Simulation summary

1. PtSe2Br6 in P-1: vdW-DF3-opt2 average volume per atom 30.4 Å³ per atom
2. ZnAl2SnN4 in Pm: PET-MAD-S 1.6+D3(BJ) (machine-learned potential) G_VRH 93.98 GPa, Hill-averaged Young's modulus 240.1 GPa, Poisson's ratio (Voigt–Reuss–Hill average) 0.278, polycrystalline longitudinal sound velocity 7.677 km s⁻¹, aggregate shear-wave velocity V_S 4.260 km s⁻¹, Debye temperature Θ_D from the average sound velocity 620.7 K
3. NaTaO3 in Cmmm: HSE06 formation energy from the elements -2.66 eV/atom; vs measured: NaTaO3 (orthorhombic perovskite, Pnma): formation enthalpy = -1378 kJ/mol (powder, 298 K, oxide melt solution calorimetry with thermochemical cycle)
4. PtInSi in F-43m: r²SCAN+rVV10 formation energy from the elements -0.37 eV/atom
5. RhPtZnSn in Pmmm: BLYP density of states within about 0.2 eV of the Fermi energy 0.387 states/eV per atom
6. TiGeO4 in I41/a: r²SCAN static dielectric constant 27.2
7. LiNbOsPb in F-43m: N12 C44 82.40 GPa, Poisson's ratio (Voigt–Reuss–Hill average) 0.322, polycrystalline longitudinal sound velocity 4.486 km s⁻¹, aggregate shear-wave velocity V_S 2.301 km s⁻¹, Debye temperature Θ_D from the average sound velocity 303.5 K
8. SrPt4In in F-43m: rSCAN formation energy from the elements -0.68 eV/atom
9. K2HgBr3Cl in Cm: r²SCAN orientationally averaged electronic relative permittivity ε_r,∞ 3.195, direction-averaged n(0) 1.787
10. hafnium indium carbide MAX phase in P63/mmc, under an applied pressure of 4 GPa: TPSS density of states within about 0.2 eV of the Fermi energy 0.243 states/eV per atom
11. CrFeCoSn in F-43m: PBEsol (remark: doubtful) compression modulus 168 GPa
12. Nb2WRuC4 in P3m1: PBEsol density of states within about 0.2 eV of the Fermi energy 0.436 states/eV per atom, G_VRH 170.5 GPa, Hill-averaged Young's modulus 436.0 GPa, C11 530.3 GPa, C12 223.1 GPa, C13 174.2 GPa
13. Au2GeSe3 in Cc: HISS theoretical band gap E_g 1.84 eV
14. Hf2TiO6 in P-3m1: HSE06+D3(BJ) lowest optical-branch frequency at the BZ center (negative for an imaginary mode) -218.5 cm-1
15. V2NAs in P63/mmc: PBEsol density of states within about 0.2 eV of the Fermi energy 0.721 states/eV per atom, G_VRH 103.9 GPa, Hill-averaged Young's modulus 270.1 GPa, C11 336.1 GPa, C12 150.2 GPa, C13 170.0 GPa
16. WTiMo2Te8 in Pmm2, at 1.5 GPa: HSE03+SOC density of states within about 0.4 eV of the Fermi energy 0.329 states/eV per atom